HSE06 hybrid DFT run on Ba₂NiRhO₆ [Fm-3m, no. 225] finished: calculated smallest direct band-gap energy E_g,dir = 1.15 eV, theoretical density = 6.91 g/cc
r²SCAN+rVV10 run on Na₃InCl₆ [P6₃/mcm, no. 193] finished: calculated smallest direct band-gap energy E_g,dir = 4.72 eV
HSEsol run on Ba₂ZnSe₃ [Pnma, no. 62] finished: calculated smallest direct band-gap energy E_g,dir = 2.49 eV, theoretical density = 5.52 g/cc, E_hull (compound itself excluded from the hull) = -12 meV per atom
HSE06 hybrid DFT run on RbKO [Pnma, no. 62] finished: calculated smallest direct band-gap energy E_g,dir = 3.05 eV
r²SCAN+U run on perovskite MnVO₃ [Pnma, no. 62] finished: calculated smallest direct band-gap energy E_g,dir = 0.42 eV
HSE06 hybrid DFT run on BiGa₃S₆ [R3, no. 146] finished: calculated smallest direct band-gap energy E_g,dir = 2.46 eV
r²SCAN+D4 run on H₅IO₃ [C2, no. 5] finished: calculated smallest direct band-gap energy E_g,dir = 2.93 eV
DFT (PBE) run on CsLaYbTe3 [Cmcm] finished: calculated smallest direct band-gap energy E_g,dir = 0.36 eV
HSE06 hybrid DFT run on ordered MgGe₀.₅Si₀.₅P₂ [Pc, no. 7] finished: calculated smallest direct band-gap energy E_g,dir = 2.49 eV
HSE06 hybrid DFT run on BaC₂ [R-3m, no. 166], no spin finished: calculated smallest direct band-gap energy E_g,dir = 4.62 eV, theoretical density = 3.76 g/cc [experiment: BaC2 (tetragonal, I4/mmm): density = 3.895 g/cm³ (X-ray)]
r²SCAN+U run on zircon-type LuCrO₄ finished: calculated smallest direct band-gap energy E_g,dir = 0.61 eV
HSE06+D3 run on Pb₂SbO₃Cl [R3, no. 146] finished: calculated smallest direct band-gap energy E_g,dir = 3.30 eV, theoretical density = 6.73 g/cc, E_hull (compound itself excluded from the hull) = 164 meV per atom
HSE06 hybrid DFT run on CuRe₃Te₄Br₂ [P-1, no. 2] finished: calculated smallest direct band-gap energy E_g,dir = 1.60 eV
HSE06 hybrid DFT run on La₂MgO₄ [P4₂/ncm, no. 138] finished: calculated smallest direct band-gap energy E_g,dir = 4.63 eV
r2SCAN meta-GGA run on KFe₂S₃ [Cmcm, no. 63] finished: calculated smallest direct band-gap energy E_g,dir = 1.41 eV
HSE06 hybrid DFT run on Ba₂AcBiO₆ [I4/m, no. 87] finished: calculated smallest direct band-gap energy E_g,dir = 4.08 eV, theoretical density = 7.65 g/cc
HSE06 hybrid DFT run on TlPtAuS₂ [Pnma, no. 62] finished: calculated smallest direct band-gap energy E_g,dir = 0.85 eV
r²SCAN+U run on LaFe₂AsF₄ [C2, no. 5] finished: calculated smallest direct band-gap energy E_g,dir = 1.40 eV
r²SCAN+rVV10 run on PbBr₂ [P-3m1, no. 164] finished: calculated smallest direct band-gap energy E_g,dir = 2.87 eV [experiment: PbBr2 (Pnma): band gap = 4.23 eV (from exciton spectrum)]
HSE06 hybrid DFT run on Ru₃As₄Te₂ [P2₁/c, no. 14] finished: calculated smallest direct band-gap energy E_g,dir = 1.78 eV
HSE06 hybrid DFT run on HgC2H6 [P21/c] finished: calculated smallest direct band-gap energy E_g,dir = 5.17 eV
HSE06 hybrid DFT run on ScSn₂TaO₆ [R3m, no. 160] finished: calculated smallest direct band-gap energy E_g,dir = 3.60 eV
HSE06 hybrid DFT run on KSbS2 [Cc] finished: calculated smallest direct band-gap energy E_g,dir = 2.39 eV [experiment: KSbS2 (C2/c): band gap = 1.67 eV (polycrystal, 300 K, database entry flagged as not calculated)]
HSE06 hybrid DFT run on CsBiCl₆ [Fm-3m, no. 225] finished: calculated smallest direct band-gap energy E_g,dir = 2.09 eV